First-principles data

Compound, Symmetry, Theory, Result, measured
Zn3TeSe2, #44, HSE06 hybrid DFT, "calculated smallest direct band-gap energy Eg,dir 2.12 eV", -
CsCuFe2Se3S, #7, HSE06 hybrid DFT, "calculated smallest direct band-gap energy Eg,dir 1.96 eV; calculated electronic band gap Eg with SOC included 1.60 eV", -
ordered K0.5Li0.5O, #67, r²SCANh, "calculated smallest direct band-gap energy Eg,dir 5.40 eV; calculated density 2.62 g cm⁻³; decomposition energy ΔEd (compound minus competing phases) 50 meV/atom", -
GaAlBN3, #4, r2SCAN meta-GGA, "calculated smallest direct band-gap energy Eg,dir 2.94 eV", -
VB2O4, #14, r²SCAN+U, "calculated smallest direct band-gap energy Eg,dir 2.74 eV", -
AgZnBSe3, #122, r²SCAN+rVV10, "calculated smallest direct band-gap energy Eg,dir 1.50 eV", -
MnTcO3, #161, HSE06 hybrid DFT, "calculated smallest direct band-gap energy Eg,dir 2.66 eV; calculated density 6.09 g cm⁻³", -
GaAlO3, #155, r²SCANh, "calculated smallest direct band-gap energy Eg,dir 6.03 eV; calculated density 5.35 g cm⁻³; decomposition energy ΔEd (compound minus competing phases) 21 meV/atom", "GaAlO3 (alloy, R-3c): band gap 6.45 eV (film, XPS energy-loss onset)"